rev-vdW-DF2 predicts that Ge2BiSbTe5 (space group R3m, #160) (-1.6% biaxial strain parallel to (0001)) has a lattice constant a of 4.191 Å, a lattice constant c of 54.38 Å, a density of 6.708 g/cm³, a mean distance to the nearest neighbour of 2.956 Å, a shortest distance from Bi to its first shell of neighbours of 3.072 Å and a longest distance from Bi to its first shell of neighbours of 3.202 Å. Experiment gives unstrained Mg (P63/mmc) a density of 1.74 g/cm³ (cast). Experiment gives unstrained Mg (hcp, P63/mmc) a = 3.203, c = 5.196 Å. DFT (PBEsol) gives hcp magnesium (space group P63/mmc, #194) (+1% biaxial strain parallel to (0001)) a lattice constant a of 3.220 Å, a lattice constant c of 5.076 Å, a density of 1.771 g/cm³, a mean distance to the nearest neighbour of 3.146 Å, a shortest distance from Mg to its first shell of neighbours of 3.146 Å and a longest distance from Mg to its first shell of neighbours of 3.220 Å. PBE+D3(BJ) gives MoReS3Se (space group P3m1, #156) (+2.4% biaxial strain parallel to (0001)) a lattice constant a of 3.248 Å, a lattice constant c of 23.96 Å, a density of 6.940 g/cm³, a mean distance to the nearest neighbour of 2.425 Å, a shortest distance from S to its first shell of neighbours of 2.374 Å and a longest distance from S to its first shell of neighbours of 2.422 Å. DFT (LDA) gives a 2D form of BiSbTe3 a lattice constant a of 4.254 Å, a lattice constant b of 7.389 Å, a mean distance to the nearest neighbour of 3.002 Å, a height between the outermost atoms of 7.422 Å, a shortest distance from Te to its first shell of neighbours of 2.942 Å and a longest distance from Te to its first shell of neighbours of 3.182 Å. DFT (r2SCAN) predicts that IrCuAl6 (space group P-6m2, #187) (pressure: 7.5 GPa) has a lattice constant a of 4.223 Å, a lattice constant c of 7.481 Å, a density of 6.003 g/cm³, a mean distance to the nearest neighbour of 2.444 Å, a shortest distance from Al to its first shell of neighbours of 2.436 Å and a longest distance from Al to its first shell of neighbours of 2.765 Å. DFT (r2SCAN) gives CsNaPdI2Br4 (space group I-4m2, #119) a lattice constant a of 8.401 Å, a lattice constant c of 8.885 Å, a density of 4.427 g/cm³, a mean distance to the nearest neighbour of 2.836 Å, a shortest distance from Na to its first shell of neighbours of 3.744 Å and a longest distance from Na to its first shell of neighbours of 3.744 Å. Measurements on MgGeN2 (Pna21) find a = 5.502, b = 6.625, c = 5.184 Å (293 K, powder XRD, on the paper's own axes) and a density of 4.41 g/cm³ (X-ray density, X-ray powder diffraction). DFT (PBE) gives wurtzite-derived magnesium germanium nitride a lattice constant a of 5.550 Å, a lattice constant b of 6.659 Å, a lattice constant c of 5.223 Å, a density of 4.300 g/cm³, a mean distance to the nearest neighbour of 1.929 Å and a shortest distance from Ge to its first shell of neighbours of 1.870 Å. DFT (r2SCAN) predicts that NaAuBr2 (space group R-3m) has a lattice constant a of 4.237 Å, a lattice constant c of 19.43 Å, a density of 6.262 g/cm³ and a mean distance to the nearest neighbour of 2.916 Å. DFT (r2SCAN) gives TiV3O8 (space group P2/m) (at 5 GPa) a lattice constant a of 4.523 Å, a lattice constant b of 2.854 Å, a lattice constant c of 9.082 Å, a density of 4.655 g/cm³, a mean distance to the nearest neighbour of 1.897 Å and a shortest distance from O to its first shell of neighbours of 1.867 Å. DFT (PBEsol) gives WRe7 (space group Pmmm, #47) (-1.5% [100] uniaxial strain) a lattice constant a of 2.712 Å, a lattice constant b of 5.523 Å, a lattice constant c of 7.843 Å, a density of 21.02 g/cm³, a mean distance to the nearest neighbour of 2.712 Å and a shortest distance from W to its first shell of neighbours of 2.712 Å. DFT (PBEsol) gives In3AsSb2 (space group I-4m2, #119) a lattice constant a of 4.519 Å, a lattice constant c of 19.07 Å, a density of 5.655 g/cm³ and a mean distance to the nearest neighbour of 2.743 Å. DFT (PBE) predicts that Zn4SSe2Te (space group C2, #5) has a lattice constant a of 8.174 Å, a lattice constant b of 11.53 Å, a lattice constant c of 5.781 Å, a density of 4.992 g/cm³ and a mean distance to the nearest neighbour of 2.449 Å. DFT (PBEsol) gives Ba2TiPbO6 (space group Amm2, #38) a lattice constant a of 8.118 Å, a lattice constant b of 5.921 Å, a lattice constant c of 5.990 Å, a density of 7.218 g/cm³, a mean distance to the nearest neighbour of 2.118 Å and a shortest distance from Ti to its first shell of neighbours of 1.829 Å. DFT (PBE) gives a 2D form of GaSbBr6 a lattice constant a of 6.937 Å, a mean distance to the nearest neighbour of 2.616 Å, a height between the outermost atoms of 3.072 Å, a shortest distance from Br to its first shell of neighbours of 2.584 Å and a longest distance from Br to its first shell of neighbours of 2.841 Å. Experimentally, Mn (cubic) at ambient pressure has a density of 7.4 g/cm³ (293 K). DFT (PBE) gives Mn (space group Fmmm) (at 20 GPa) a lattice constant a of 2.709 Å, a lattice constant b of 3.862 Å, a lattice constant c of 3.933 Å, a density of 8.867 g/cm³, a mean distance to the nearest neighbour of 2.359 Å and a shortest distance from Mn to its first shell of neighbours of 2.359 Å. PBE+D3(BJ) predicts that InBNSb (space group Cm) (at 1 GPa) has a lattice constant a of 4.430 Å, a lattice constant b of 5.652 Å, a lattice constant c of 5.977 Å, a density of 6.163 g/cm³, a mean distance to the nearest neighbour of 1.792 Å and a shortest distance from In to its first shell of neighbours of 2.274 Å. DFT (PBEsol) gives In2AlSb3 (space group I-4m2, #119) a lattice constant a of 4.524 Å, a lattice constant c of 19.19 Å, a density of 5.258 g/cm³ and a mean distance to the nearest neighbour of 2.751 Å. DFT (r2SCAN) gives Nb3AsP2 (space group C2, #5) (+0.8% biaxial strain parallel to (100)) a lattice constant a of 4.769 Å, a lattice constant b of 11.64 Å, a lattice constant c of 7.600 Å, a density of 6.898 g/cm³, a mean distance to the nearest neighbour of 2.554 Å and a longest distance from As to its first shell of neighbours of 2.631 Å. DFT (r2SCAN) gives Zr4Al3C6 (space group P63/mmc, #194) a lattice constant a of 3.348 Å, a lattice constant c of 33.04 Å, a density of 5.363 g/cm³ and a mean distance to the nearest neighbour of 2.169 Å. DFT (PBEsol) predicts that HfZr2NbO8 (space group Pmm2, #25) (-1.5% [100] uniaxial strain) has a lattice constant a of 3.508 Å, a lattice constant b of 3.592 Å, a lattice constant c of 10.23 Å, a density of 7.493 g/cm³, a mean distance to the nearest neighbour of 2.052 Å and a shortest distance from Hf to its first shell of neighbours of 2.047 Å. PBE+U predicts that In2CrF5 (space group Cmcm) has a lattice constant a of 9.822 Å, a lattice constant b of 8.718 Å and a lattice constant c of 7.703 Å. DFT (PBEsol) gives Ru3Ir (space group Pmm2, #25) a lattice constant a of 2.699 Å, a lattice constant b of 4.271 Å, a lattice constant c of 4.679 Å, a density of 15.25 g/cm³ and a mean distance to the nearest neighbour of 2.642 Å. PBE+U predicts that Mg7Gd13Co4 (space group R3m, #160) has a lattice constant a of 9.582 Å and a lattice constant c of 23.69 Å. DFT (PBEsol) gives Au5Cu3Sn8 (space group P2/m, #10) (-1% [001] uniaxial strain) a lattice constant a of 7.485 Å, a lattice constant b of 4.224 Å, a lattice constant c of 10.52 Å, a density of 10.61 g/cm³, a mean distance to the nearest neighbour of 2.671 Å and a shortest distance from Au to its first shell of neighbours of 2.532 Å. DFT (PBE) gives InGa2AlO6 (space group Cm, #8) (-1% [100] uniaxial strain) a lattice constant a of 12.47 Å, a lattice constant b of 3.139 Å, a lattice constant c of 6.003 Å, a density of 5.479 g/cm³, a mean distance to the nearest neighbour of 1.899 Å and a shortest distance from Al to its first shell of neighbours of 1.904 Å. PBE+U gives NaHgCrF6 (space group P42nm, #102) a lattice constant a of 5.086 Å and a lattice constant c of 10.21 Å. PBE+D3(BJ) gives Au2AgIn2 (space group P3m1, #156) (pressure: 6 GPa) a lattice constant a of 2.988 Å, a lattice constant c of 24.42 Å, a density of 12.86 g/cm³, a mean distance to the nearest neighbour of 2.902 Å, a shortest distance from Au to its first shell of neighbours of 2.817 Å and a longest distance from Au to its first shell of neighbours of 2.998 Å. DFT (PBEsol) predicts that Ni4SiGe3 (space group Pm, #6) (+3% biaxial strain parallel to (100)) has a lattice constant a of 5.126 Å, a lattice constant b of 3.501 Å, a lattice constant c of 5.871 Å, a density of 7.578 g/cm³, a mean distance to the nearest neighbour of 2.322 Å and a shortest distance from Ge to its first shell of neighbours of 2.330 Å. In experiments on unstrained KMgSb (P4/nmm), a = 4.812, c = 8.202 Å. DFT (LDA) gives KMgSb (space group P4/nmm) (-1.5% biaxial strain in the (001) plane) a lattice constant a of 4.649 Å, a lattice constant c of 8.149 Å, a density of 3.491 g/cm³, a mean distance to the nearest neighbour of 3.081 Å, a shortest distance from K to its first shell of neighbours of 3.499 Å and a longest distance from K to its first shell of neighbours of 3.704 Å. DFT (PBE) predicts that NbTi2Si6 (space group C222, #21) (-1.5% [010] uniaxial strain) has a lattice constant a of 4.775 Å, a lattice constant b of 8.100 Å, a lattice constant c of 6.608 Å, a density of 4.641 g/cm³, a mean distance to the nearest neighbour of 2.570 Å and a shortest distance from Si to its first shell of neighbours of 2.541 Å. Experimentally, unstrained LiOsO3 (centrosymmetric R-3c) has a = 5.07, c = 13.224 Å (300 K, neutron diffraction). DFT (r2SCAN) predicts that lithium osmate (LiOsO3) (space group R-3c, #167) (-3% biaxial strain parallel to (0001)) has a lattice constant a of 4.938 Å, a lattice constant c of 13.54 Å, a density of 8.543 g/cm³, a mean distance to the nearest neighbour of 1.851 Å, a shortest distance from Li to its first shell of neighbours of 1.833 Å and a longest distance from Li to its first shell of neighbours of 1.833 Å. PBE+U gives CsK3Mn2F12 (space group P-4m2, #115) a lattice constant a of 6.092 Å and a lattice constant c of 8.583 Å.